Calculated properties

r²SCAN predicts that Zr$_2$CuAl (P4/mmm, No. 123) has a c$_{13}$ of 100.6 GPa, a c$_{33}$ of 162.6 GPa, a c$_{44}$ of 69.22 GPa, a Hill-averaged Poisson ratio of 0.317, a polycrystalline longitudinal sound velocity of 5.323 km s⁻¹ and a shear sound speed (polycrystalline) of 2.755 km s⁻¹.

r²SCAN gives Cr$_4$CP$_3$ (C2, No. 5) a calculated E$_{gap}$ of 0.0 eV.

AM05 gives Ti$_4$Mn$_3$Rh (P4/mmm, No. 123) (uniaxial strain ∥ [110]: -4.5%) a density of states within about 0.2 eV of the Fermi energy of 0.849 states/eV per atom.

PET-OMAD-S (machine-learned potential) gives La$_4$Y$_2$Ge$_3$Se$_3$ (P$\bar{1}$, No. 2) a frequency of the lowest Γ-point optical mode (negative values denote imaginary frequencies) of 65.89 cm-1.

HSE06+D3(BJ) predicts that Al$_2$SeS (P2$_1$/m, No. 11) (cell parameters taken from Ga$_2$SeS) has a calculated lowest direct band-gap energy E$_{dir}$ of 2.664 eV and a harmonic mean of the directional hole effective masses of 0.542 m_e.

HSE06 gives RbAlP (C2/m) (+1.6% uniaxial strain along [010]) a calculated E$_{gap}$ of 1.1 eV.

rev-vdW-DF2 predicts that RbCuScF$_6$ (P312, No. 149) has a spin polarisation near the Fermi level of -100 % and a maximum atom-resolved spin moment of 0.741 μ_B.

PBEsol gives LiBi$_4$Ta$_3$O$_{14}$ (C2/c, No. 15) a volume of 13 Å³/atom.

MS-B86bl predicts that Al$_3$GeN (Pm$\bar{3}$m, No. 221) (external pressure of 12 GPa) has a density of states within about 0.2 eV of the Fermi energy of 0.265 states/eV per atom.

PBEsol predicts that Na3AuTe2 (I4132) (+3.6% uniaxial strain along [111]) has an E$_{strain}$ of 2.294 meV atom⁻¹ and a uniaxial stress (tension positive) of 0.749 GPa.

r²SCAN predicts that HfMoSn2S8 (C2/m) has a unit-cell parameter a of 12.61 Å, a unit-cell edge length b of 7.415 Å, a unit-cell parameter c of 7.077 Å, a mass per unit volume of 4.616 g cm⁻³, an average distance from each atom to its closest neighbor of 2.484 Å and an angle β between the conventional lattice vectors a and c of 123.3 degrees.

Experiment gives C16H6Cl2N4 (P21/c) a volume of 11.69 Å³/atom (296 K, diffraction). r²SCAN+D3(BJ) predicts that C16H6Cl2N4 (P21/c) has a volume of 11 Å³/atom.

r²SCAN gives HfPd$_2$In (P4/mmm, No. 123) (uniaxial strain ∥ [100]: -1.5%) a volume of 18 Å³/atom.

HSE06 gives CsK$_3$S$_2$ (I$\bar{4}$2d, No. 122) a volume of 37 Å³/atom.

LDA (VWN) predicts that Ca$_2$Co$_3$Cd (R$\bar{3}$m, No. 166) (two-up, one-down spin sequence) has a total magnetic moment per atom of 0.0 Bohr magnetons per atom.

HSE06+D3(BJ) predicts that C$_{12}$H$_{12}$Cl$_4$N$_2$Ni (P$\bar{1}$, No. 2) (remark: doubtful) has a harmonic mean of the directional hole effective masses of 2.919 m_e.

vdW-DF predicts that LaH$_2$Br (R$\bar{3}$m, No. 166) ([11$\bar{2}$0]–[0001] shear strain: +2.25%) has a conduction-band effective mass of 3.54 m_e.

optB88-vdW predicts that MoB (I41/amd) (-4.5% uniaxial strain along [001], other dimensions held) has a density of states within about 0.2 eV of the Fermi energy of 0.322 states/eV per atom.

r²SCAN predicts that MgCu$_5$S$_5$Se (P3m1, No. 156) has a formation enthalpy of -0.5 eV atom⁻¹.

PBEsol gives Cs2HgSe2 (C2/m) a minimum first-shell distance around Hg of 2.431 Å and a longest Hg bond length in the first coordination shell of 2.431 Å.

PET-OMat-S (machine-learned potential) predicts that Ca$_4$AgPd$_3$Zn$_2$ (C2, No. 5) has an incompressibility of 54 GPa.

SCAN predicts that SO2 (P21) (at 1 GPa) has a calculated E$_{gap}$ of 2.8 eV.

Experiment gives Mg2V2O7 (phase not stated) a formation enthalpy of -2836 kJ/mol (298 K). WC predicts that magnesium pyrovanadate (C2/m, No. 12) (remark: doubtful: it includes the strain energy of another functional's geometry) has a formation enthalpy of -2.6 eV atom⁻¹.

AM05 predicts that Ag$_2$POF$_5$ (Imm2, No. 44) has a conduction-band effective mass of 0.56 m_e.